crystal & symmetry & system & functional & volume [Å³/atom] & measured \\
\hline
yttrium oxybromide (YOBr) & R$\bar{3}$m & - & r2SCAN+rVV10 & 20.8 & - \\
CuPt-type In$_{0.5}$Al$_{0.5}$P & - & at 1 GPa & DFT-r2SCAN & 22.7 & - \\
RuPtCuAl$_3$ & Amm2 & - & r2SCAN+SOC & 13.8 & - \\
BaTlSe6I & P-6m2 & - & DFT-PBEsol & 33.4 & - \\
Ba4Au2CuAgAs4 & Imm2 & - & PET-MAD-S 1.6 (machine-learned potential) & 27.0 & - \\
CdCN2 & R-3m & - & DFT-r2SCAN & 13.2 & volume = 13.10 Å³/atom (diffraction) \\
epsilon-InSe & P-6m2 & -2% uniaxial strain along [0001] & r2SCAN+D3(BJ) & 29.1 & - \\
VW$_7$ & P4/mmm & - & DFT-r2SCAN & 15.6 & - \\